First-principles data

Compound & Symmetry & Case & Theory & Remark & Result & lab value \\
\hline
orthorhombic Rb2GeClBr3 & Immm, orthorhombic & (100) facet, film thickness 7.8 Å & PBEsol+D3(BJ) & - & valence band maximum below the vacuum level 4.58 eV & - \\
tetragonal Fe3Co2 & I4/mmm, tetragonal & (001) facet, film thickness 21.1 Å & HSE06 & - & density of states within about 0.2 eV of the Fermi energy 0.289 states/eV per atom; electron spin polarization in an energy window around E_F -18.79 %; largest local magnetic moment (spin contribution) 3.418 μB & - \\
Ta2W5 & R-3m & (0001) surface, 12.9 Å film & rMS-RPBEl & - & density of states within about 0.2 eV of the Fermi energy 0.644 states/eV per atom & - \\
tetragonal La2Pt4Zn3Al & P-4m2, tetragonal & neutral La-on-Pt antisite (LaPt) (site 2 of 3), supercell of 30 atoms & optB86b-vdW & - & density of states within about 0.4 eV of the Fermi energy 0.637 states/eV per atom & - \\
monoclinic Ag6Cu3Al2In & C2/m, monoclinic & - & MACE-MPA-0 (machine-learned potential) & - & formation enthalpy 0.00 eV/atom & - \\
Ge3Si5 & I-42m & Al substituting for Ge (site 1 of 2), 1 in 24 & r2SCAN+SOC & doubtful: it includes the strain energy of another functional's geometry & substitution energy E_sub 0.74 eV & - \\
rock-salt neptunium nitride & - & - & LDA & - & density of states within about 0.2 eV of the Fermi energy 2.013 states/eV per atom; mean magnitude of the group velocity on the Fermi surface 1.621 10⁵ m/s; electron spin polarization in an energy window around E_F 70.04 %; largest local magnetic moment (spin contribution) 2.214 μB & ordered moment 1.4 μB (polycrystal, for Np) \\
orthorhombic Fe3Ni2 & Pmna, orthorhombic & (100) facet, film thickness 8.0 Å & LDA & doubtful: it includes the strain energy of another functional's geometry & surface energy σ 2.68 J/m^2 & - \\
rhombohedral magnesium cyanamide & R-3m, rhombohedral & (11-20) facet, film thickness 8.2 Å & MGGAC & - & electron affinity 1.29 eV & - \\
orthorhombic Ti2MoGe6 & C222, orthorhombic & Nb at the Ti position (NbTi), sublattice concentration 1/8 & PBEsol & - & substitution energy E_sub 0.30 eV & - \\
Ba6NiCu & P-31c & - & HSE06 & - & theoretical E_gap 0.00 eV & - \\
tetragonal ZrTa2Fe3 & P4/mmm, tetragonal & - & PBEsol & - & theoretical E_gap 0.00 eV & - \\